Computed values

vdW-DF gives 1T-FeCl2 an enthalpy of formation of -1.07 eV atom⁻¹. In experiments on FeCl2 (R-3m), the formation enthalpy is -341.8 kJ/mol (298 K, review of thermochemical data). PBE predicts that Au2 Zr1 (I4/mmm) has a D(E) averaged from about 0.2 eV below to about 0.2 eV above E_F of 0.544 states/eV per atom and a ⟨v_F⟩ of 2.449 10⁵ m/s.